[LDA] lithium niobate-type magnesium titanium trioxide: hole mass (harmonic mean over directions) = 1.838 m_e
[r²SCAN+D4] InGaAl4N3P3 [Cm], +3% uniaxial deformation along [100]: volume = 15.9 Å³/atom
[r2SCAN] CdHg3O4 [Pm]: calculated band gap = 0.71 eV
[HSE06] Sn2TiS3Se3 [P3m1], external pressure of 0.5 GPa: calculated smallest direct gap = 1.071 eV
[r2SCAN] polar orthorhombic hafnium(IV) oxide [Pca21], (001) in-plane biaxial strain of -3%: longest distance from Hf to its first shell of neighbours = 2.193 Å, strain normal to the (001) plane = 2.016 %
[RPA@r²SCAN] Mg2CdZnO4 [Pmmm] (remark: doubtful: it includes the strain energy of another functional's geometry): formation energy = -2.17 eV/atom
[HISS] ZnGaAlSO3 [P1]: longitudinal speed of sound in a polycrystal = 6.257 km/s, transverse speed of sound in a polycrystal = 3.325 km/s, elastic Debye temperature = 458.0 K
[DD-RSH-CAM] ScGa2N3 [Imm2]: calculated band gap = 3.94 eV
[r2SCAN] Sr2Cu2NiO2Se2 [I4/mmm]: density = 6.104 g/cm³, mean distance to the nearest neighbour = 2.331 Å, lattice constant a = 3.922 Å, lattice constant c = 19.49 Å, mean distance from the Ni site to its 4 nearest neighbours = 1.961 Å; vs experiment: a = 4.026, c = 18.406 Å (tetragonal Sr2Mn3Sb2O2 type, 300 K, combined synchrotron X-ray and neutron powder diffraction)
[MACE-MPA-0 (machine-learned potential)] TaZr3Ga2 [Fmm2]: lowest optical phonon at the zone centre (negative if imaginary) = 50.52 cm⁻¹
[HSE06] InS [Pnnm]: calculated band gap = 2.21 eV; vs experiment: band gap 2.07 eV (β, orthorhombic, indirect)
[HSE06] Ba2OsBiO6 [R-3], -0.75% uniaxial strain along [1-100] (remark: not the ground state; doubtful: the cells may differ in a second way, such as a distortion that only some of them made, so their differences needn't come from the stated change): volume = 15.3 Å³/atom
[r2SCAN] elpasolite Cs2KAlF6 [Fm-3m]: formation energy = -3.48 eV/atom
[SCAN+rVV10] Ba2LaZrO6 [C2/m]: density of states within about 0.2 eV of the Fermi level = 1.012 states/eV per atom
[HSE06] In3Ga2Al2P7 [I-4m2]: calculated smallest direct gap = 2.108 eV
[r2SCAN] chromium tetraboride [Immm], uniaxial [100] strain of +1.6%, laterally clamped: lowest optical phonon at the zone centre (negative if imaginary) = 376.7 cm⁻¹
[PBEsol] KNbO3 [R-3]: static dielectric constant = 11.9; vs experiment: KNbO3 (perovskite, Amm2): static permittivity 700 (298 K)
[HSE06] Cu3TaS3Te [R3m]: calculated smallest direct gap = 3.113 eV
[PET-OMat-S (machine-learned potential)] BaSrLa2Au8 [Immm]: volume = 26.5 Å³/atom
[HSE06] InY2Ag [P4/mmm]: lowest optical phonon at the zone centre (negative if imaginary) = 86.15 cm⁻¹
[LDA] In3GaAs3Sb [Pm]: volume = 27.7 Å³/atom
[r²SCAN+D4] Bi3O4I [P4/mmm] (remark: without LO-TO splitting): highest zone-center phonon frequency = 498 cm-1
[PBEsol] CaPtH4 [Immm]: volume = 10.4 Å³/atom
[LDA] Hf2SnSb3 [P-4m2]: density of states within about 0.2 eV of the Fermi level = 0.337 states/eV per atom
[PBEsol] K2RbBiF6 [R3], (11-20) in-plane biaxial strain of +3%: lowest optical phonon at the zone centre (negative if imaginary) = 71.24 cm⁻¹, mean electronic relative permittivity = 2.166, long-wavelength refractive index (mean over directions) = 1.472
[HSE06] Ba3Sc3Ge2SbO14 [P321]: calculated smallest direct gap = 5.321 eV
[WC] SrPdH6 [R-3m], -2.25% uniaxial deformation along [0001]: volume = 9.6 Å³/atom
[HSE06] Pb6ZnSTe6 [R3m] (remark: doubtful: two programs disagree under PBEsol): lattice constant c = 78.49 Å
[PBEsol] LiAgPb2I6 [R3], external pressure of 4 GPa (remark: without LO-TO splitting): highest zone-center phonon frequency = 287 cm-1
[PBEsol] LiScAuIn [F-43m]: formation energy = -0.66 eV/atom
[r2SCAN] Si3Se4 [Pbam], +0.8% uniaxial deformation along [010]: longest distance from Si to its first shell of neighbours = 3.031 Å, mean transverse strain = -0.006 %
[r²SCAN-L] Sc4PAs3 [Cmmm], -3% uniaxial deformation along [010]: density of states within about 0.2 eV of the Fermi level = 0.117 states/eV per atom